DFT results

Q: What does r2SCAN give for DyMoB4 (Pbam) (remark: 4f levels left out)?
A: The calculated smallest direct gap is 0.44 eV.

Task: estimate the r2SCAN+U result for Na2NiInF7 (No. 62).
Answer: calculated smallest direct gap 4.39 eV

Task: estimate the r2SCAN+rVV10 result for Au3IrI6 (No. 148).
Answer: calculated smallest direct gap 1.72 eV

Task: estimate the HSE06 result for dimercury dichloride (No. 63).
Answer: calculated smallest direct gap 4.02 eV

Q: What does r2SCAN0 give for Rb2LiLuF6 (No. 225)?
A: The calculated smallest direct gap is 10.51 eV, the density is 5.17 g/cm3 and the energy relative to competing phases is 20 meV/atom.

Task: estimate the HSE06 result for Na2CdSe2 (No. 72).
Answer: calculated smallest direct gap 2.21 eV, density 3.93 g/cm3 and energy relative to competing phases 17 meV/atom

Task: estimate the r2SCANh result for lead pyrosulfate (No. 15).
Answer: calculated smallest direct gap 6.09 eV, calculated fundamental gap including spin–orbit effects 5.17 eV and density 3.83 g/cm3

Task: estimate the r2SCAN result for PbBi2TiO6 (No. 4).
Answer: calculated smallest direct gap 3.23 eV

Task: estimate the HSE06 result for KNaHgTe2 (No. 156).
Answer: calculated smallest direct gap 0.61 eV

Task: estimate the HSE06 result for potassium silicofluoride (No. 164).
Answer: calculated smallest direct gap 9.69 eV, density 2.90 g/cm3 and energy relative to competing phases 12 meV/atom
Experiment gives K2SiF6 (Fm-3m) an optical gap of 9.6 eV (powder, 7.3 K, exciton peak in synchrotron VUV luminescence excitation spectrum). Experiment gives K2SiF6 (cubic, Fm-3m) a density of 2.66 g/cm³.

Q: What does HSE06 give for AgHg2AuO4 (No. 2)?
A: The calculated smallest direct gap is 2.14 eV.

Q: What does r2SCAN give for RbBeAuS2 (No. 66)?
A: The calculated smallest direct gap is 1.69 eV and the calculated fundamental gap including spin–orbit effects is 1.46 eV.